- ZrFeAl (Cmcm, #63): r2SCAN average volume per atom 16.2 Å³/atom
- Sc6S5 (C2/m): r2SCAN+rVV10 average volume per atom 18.5 Å³/atom
- SrMg8Cd15S24 (P1): r2SCANh average volume per atom 24.7 Å³/atom
- CsI7 (Cmcm, #63): r2SCAN+rVV10 average volume per atom 50.2 Å³/atom
- Li5MgPb3 (P6_3/mcm, #193): r2SCAN average volume per atom 20.5 Å³/atom
- BaVTeO6 (P-31c): r2SCAN+U average volume per atom 14.9 Å³/atom
- Zr2In3 (P4/m): r2SCAN average volume per atom 22.2 Å³/atom
- ordered Fe7Ga0.5Al0.5 (Cmmm, #65): r2SCAN average volume per atom 11.9 Å³/atom
- Y4PtO4(PO4)3 (P1, #1): r2SCAN average volume per atom 11.8 Å³/atom
- MgSc2O4 (Fd-3m, #227): HSE06 average volume per atom 11.9 Å³/atom
- ordered Mg0.5Zn0.5Se (I-42d, #122): r2SCAN average volume per atom 24.5 Å³/atom
- Sr4In6O13 (Iba2, #45): HSE06 average volume per atom 14.9 Å³/atom
- Ba2MnTiO5 (Ima2, #46): r2SCAN+U average volume per atom 14.7 Å³/atom
- Cu2SnTeSe2 (Imm2, #44): r2SCAN average volume per atom 25.0 Å³/atom
- Zn4Cr3P8O28Se (P1, #1): r2SCAN+U average volume per atom 11.6 Å³/atom
- FeAl15Ge16O48 (P312, #149): r2SCAN average volume per atom 11.7 Å³/atom
- Cr47SiC48 (P-62m, #189): PBEsol average volume per atom 8.1 Å³/atom
- Ag2CdSnSe2S2 (C2): r2SCAN+rVV10 average volume per atom 25.8 Å³/atom
- spinel Y2ZnSe4: r2SCAN+rVV10 average volume per atom 26.6 Å³/atom
- FeCoSn4 (I422, #97): r2SCAN average volume per atom 19.0 Å³/atom
- bismuth trichloride (BiCl3) (Pnma, #62), nonmagnetic calculation: r2SCAN average volume per atom 27.8 Å³/atom; vs experiment: BiCl3 (Pna21): volume = 27.58 Å³/atom (diffraction)
- SmH2 (Fm-3m): r2SCAN average volume per atom 12.9 Å³/atom; vs experiment: volume = 12.95 Å³/atom (diffraction)
- SrFeTeO6 (C2, #5): r2SCAN+rVV10 average volume per atom 13.5 Å³/atom
- Cs2Pd2Hg (R-3m): r2SCAN average volume per atom 42.9 Å³/atom